compound & symmetry & system & method & remark & result & experiment \\
\hline
SnMgPb2Se2S2 & #6 & with the lattice vectors of Pb2CdSnSe2S2 & HSE06 & - & theoretical VBM–CBM gap 0.16 eV & - \\
Co2KS2 & #139 & - & MS-PBEl & doubtful: it includes the strain energy of another functional's geometry & ΔHf -0.59 eV per atom & - \\
Heusler GaMnCo2 & - & -2.4% strain applied along the [110] axis & MGGAC & - & magnetic moment 1.10 μ_B/atom & unstrained GaMnCo2 (L21 full Heusler (Cu2MnAl type), Fm-3m): saturation moment per atom = 1.012 μB (magnetometry) \\
InPO & #12 & - & rev-vdW-DF2 & - & lowest zone-center optical phonon frequency (negative if imaginary) 81.65 cm-1 & - \\
Lu2CN2O2 & #194 & - & MACE-MPA-0 (machine-learned potential) & without LO-TO splitting & top zone-centre optical mode 2100 cm-1 & - \\
RbCoF3 & P4/mmm & - & r2SCAN & - & ΔHf -2.54 eV per atom & - \\
C26H34N4 & #2 & 1 GPa & SCC-DFTB+LJ (tight binding) & - & theoretical VBM–CBM gap 2.00 eV & - \\
Pt6TiNb & #123 & - & PBEsol & - & D_calc 17.98 g cm⁻³; average nearest-neighbor distance 2.771 angstrom; lattice parameter a 3.926 angstrom; unit cell dimension c 7.859 angstrom; average distance from the Ti site to its 12 nearest neighbors 2.771 angstrom & - \\
ordered TaCo6Al0.5Ga0.5 & #139 & - & PBEsol & - & ΔHf -0.17 eV per atom & - \\
TiMoCo5Pt & Pmm2 & - & r2SCAN & - & ΔHf -0.09 eV per atom & - \\
Pd2Mg2TeSeO12 & #5 & - & HSE06 & - & D_calc 5.633 g cm⁻³; average nearest-neighbor distance 1.894 angstrom; lattice parameter a 10.33 angstrom; lattice parameter b 8.620 angstrom; unit cell dimension c 4.973 angstrom; β angle of the conventional unit cell 118.5 deg & - \\
ZnHgCdS3 & #156 & - & MACE-MPA-0 (machine-learned potential) & - & lowest zone-center optical phonon frequency (negative if imaginary) 28.88 cm-1 & - \\
LuSbO4 & #141 & - & HSE06 & doubtful: two programs disagree under PBEsol & average nearest-neighbor distance 1.935 angstrom; average distance from the Sb site to its 4 nearest neighbors 1.871 angstrom & - \\
Y4In3BN8 & #156 & - & PET-OMAD-S (machine-learned potential) & - & ΔHf -0.69 eV per atom & - \\
CrTiZr4N6 & #12 & - & HSE06 & - & theoretical VBM–CBM gap 0.00 eV & - \\
Hg2Cd3Te5 & R3m & - & vdW-DF3-opt1 & doubtful: it includes the strain energy of another functional's geometry & ΔHf -0.24 eV per atom & - \\
NbHfSrNaO6 & #216 & - & MACE-MPA-0+D3(BJ) (machine-learned potential) & - & ΔHf -3.11 eV per atom & - \\
C12H14N2O2Se4 & #14 & with the lattice vectors of C12H14N2O2S4 & LDA & - & theoretical VBM–CBM gap 0.89 eV & - \\
CuCo2Ca2O5 & #38 & +2% biaxial strain in (001), no Poisson relaxation & PBEsol & doubtful & average DOS within approximately ±0.2 eV of the Fermi level 0.722 states/eV per atom; spin polarisation of the electronic states near the Fermi level -60.43 % & - \\
Cu2Pt3 & #166 & - & MEAM (force field) & without LO-TO splitting & top zone-centre optical mode 169 cm-1 & - \\
AgAuSi4P4 & #13 & - & PET-OMat-S (machine-learned potential) & - & volume 21.2 A^3/atom & - \\
Ca2Ag7AuP4 & Pm & -2.4% biaxial strain in the (001) plane & r2SCAN & - & longest P bond length in the first coordination shell 2.733 angstrom; (001) out-of-plane strain 2.424 % & - \\
GeTeF6 & #148 & 10 GPa & PBE0 & - & theoretical minimum direct band gap 4.179 eV & - \\
W3TaSe6Te2 & #187 & - & mBEEF & doubtful: the average over energy may be far from the value at the Fermi level itself, and can even change the other way & average DOS within approximately ±0.4 eV of the Fermi level 0.249 states/eV per atom & - \\